NaLi2MoF6 (sodium lithium molybdenum fluoride) [R-3] by DSH -> net magnetization 0.3 μB per atom
delta-gallium selenide [P6_3mc], +2.4% uniaxial strain along [1-100], other dimensions held by HSE06+D3 -> ⟨dNN⟩ 2.459 Å, minimum first-shell coordination distance d_min of Se 2.467 Å, distance from Se to its farthest first-shell neighbor 2.484 Å
CaZn3O4 (calcium zinc oxide) [P1], P1 order with 42% unlike pairs by HSE06 (remark: doubtful: it includes the strain energy of another functional's geometry) -> energy relative to the Cm ordering 0.215 meV per atom
ZnSiP2 (zinc silicon phosphide) [Pna2_1] by HSE06 -> distance from Si to its farthest first-shell neighbor 2.264 Å
Co2Cu3Fe3 [Pm] by HSE06 -> computed band gap Eg 0.0 eV
ordered GeSe0.25Te0.75 [Pm], +0.8% uniaxial strain along [100] by LDA (remark: doubtful: the gap is so narrow that the bands may be crossed or inverted) -> computed Eg (direct) 0.267 eV
LaInS2 (lanthanum indium sulfide) [R-3m] by SCAN+rVV10 -> formation energy per atom -1.7 eV per atom
wolframite-type nickel molybdate [P2/c] by PBEsol -> net magnetization 0.3 μB per atom
GaSBr [Amm2] by HSE06+D3 -> average volume per atom 31 Å³ per atom
GaAl5As6 (gallium aluminum arsenide) [Pmm2] by PBEsol (remark: without LO-TO splitting) -> ω_max(Γ) 378 cm-1
CaSi2O5 [C2/c], on the lattice of CaGe2O5 by M06 -> computed band gap Eg 6.3 eV
Mn2GeBr6 [P-31c] by PBEsol+DMFT -> maximum PM-phase persistent d-shell moment 4.870 μ_B, maximum equal-time d-shell moment 4.883 μ_B
Tl3AsS3 [R3m], +1.6% biaxial strain in the (0001) plane by PBEsol -> average volume per atom 26 Å³ per atom [lab value: unstrained Tl3AsS3 (R3m): volume 26.41 Å³/atom (diffraction)]
SiP2O6F2 [P-3] by HSE06+D3 -> electron band mass 0.54 m0
ZrB (zirconium monoboride) [Pnma], on the lattice of TiB by HSE06 -> B0 383 GPa
Y8GaSb3Te4 [R-3m] by MACE-MPA-0 (machine-learned potential) -> VRH shear modulus G 32.57 GPa, VRH Young's modulus 81.60 GPa, elastic stiffness constant C11 95.99 GPa, elastic stiffness constant C12 28.59 GPa, elastic stiffness constant C13 40.58 GPa, elastic stiffness constant C33 83.57 GPa
α-PbO2-type tin dioxide by HSE06 -> average volume per atom 12 Å³ per atom [lab value: SnO2 (P42/mnm): volume 11.91 Å³/atom (diffraction)]
intermetallic Ru4CoAu4 [I4/mmm], -3.6% biaxial strain in the (100) plane by HISS (remark: doubtful: this method may have relaxed the cell to another structure than the given one) -> average DOS within approximately ±0.2 eV of the Fermi level 0.402 states/eV per atom, spin polarization ratio near the Fermi energy -19.54 %, largest local magnetic moment (spin contribution) 2.557 μ_B, ΔE vs. the undeformed cell 15.38 meV per atom, average in-plane stress (σxx + σyy)/2 (tensile > 0) -5.412 GPa
ZrPt3Ge4 (zirconium platinum germanide) [Pm] by r2SCAN -> average volume per atom 18 Å³ per atom
CoIr5Si3 (cobalt iridium silicide) [I-4m2] by PET-OMat-S (machine-learned potential) -> frequency of the lowest Γ-point optical mode (negative values denote imaginary frequencies) 60.20 cm-1
UCo2P2 [P4/nmm] by r2SCAN -> net magnetization 0.5 μB per atom
A-type yttrium oxide [P-3m1] by sX-LDA -> average volume per atom 13 Å³ per atom [lab value: Y2O3 (Ia-3): volume 14.91 Å³/atom (diffraction)]
intermetallic MgIr2Ga2 [P4/mbm], at 3 GPa by MACE-MPA-0 (machine-learned potential) -> average volume per atom 15 Å³ per atom
intermetallic Ru2CuNiAl4 [P4mm] by r2SCAN -> average volume per atom 13 Å³ per atom